Crystal; Symmetry; Case; Theory; Volume [Å³ per atom]; measured
Ti2Mo; I4/mmm; -; HSE06; 16.5; -
VCu3S3Se; R3m; -; AM05; 19.6; -
Na3In2GaO6; P-31m; -2% uniaxial strain along [0001]; r2SCAN+rVV10+SOC; 11.6; -
NbTiLa2Ge2; P-4m2; -; r2SCAN; 23.7; -
Al2CaC2; P-3m1; -; MACE-MPA-0 (machine-learned potential); 13.1; -
ScLaLi2Te4; P2/m; -; AM05; 28.0; -
Au4O3; I41/amd; -; MACE-MPA-0 (machine-learned potential); 16.7; -
Pd3Na2; C2/m; -; SOGGA; 19.8; -
Mg3MoP4; Pmn21; -; PET-OMAD-S (machine-learned potential); 23.5; -
FeSi-type CoSi; -; -2.4% uniaxial strain along [110]; HSE12s; 10.1; -
MoLaGeN; P4/nmm; -; PET-OMat-S (machine-learned potential); 17.8; -
CaLi2OSe; P4/mmm; -; LDA; 14.6; -
beta-Si3N4; P63/m; +1.5% biaxial strain in the (0001) plane; GFN1-xTB (tight binding); 11.6; unstrained Si3N4 (P63/m): volume 10.40 Å³/atom (295 K, diffraction)
Al2C; P63/mmc; -; r2SCAN; 13.1; -
LiNa2AsSe4; I-4; -; r2SCAN; 25.8; -
Ni5Fe; Cmmm; -; HSE06; 11.1; -
V2SiO5; I41/amd; -3% uniaxial strain along [001]; PBEsol; 10.8; -
HfCaNa2Te4; P2/m; -; PBEsol; 29.6; -
K2ZrTaO6; Fm-3m; -; LDA; 13.2; -
Au4LuLa3O4; I4mm; -; SevenNet-l3i5 (machine-learned potential); 19.9; -
SiGe; Pmm2; -; SOGGA; 21.1; -
PtMo2Ti3; P4/mmm; at 6 GPa; TM; 15.1; -
Ba2SiS2Se2; P21/m; -; BEEF-vdW; 29.9; -
Sr3Ra3S5O; Cm; -; r2SCAN; 29.7; -
ZnCu2SiS4; Pmn21; +0.75% biaxial strain in the (001) plane; PET-MAD-S 1.6 (machine-learned potential); 18.1; unstrained ZnCu2SiS4 (Pmn21): volume 18.26 Å³/atom (296 K, diffraction)
SnGe; F-43m; +3% biaxial strain in the (001) plane; r2SCAN; 29.7; -
C4N6; Cmce; at 2 GPa; rVV10; 12.1; C4N6 (Cmce) at ambient pressure: volume 14.21 Å³/atom (150 K, diffraction)
PtIr2Cu; P4/mmm; -; PBEsol; 13.7; -
Tl2SeSO5; P1; -; HSE06; 20.8; -
CaTl2GeS4; I-42m; -; r2SCAN; 25.8; -
InTlCs2Br4; P2/m; -; PBEsol; 40.3; -
Al2ScIn3Sb6; Pmm2; -; PBEsol; 32.7; -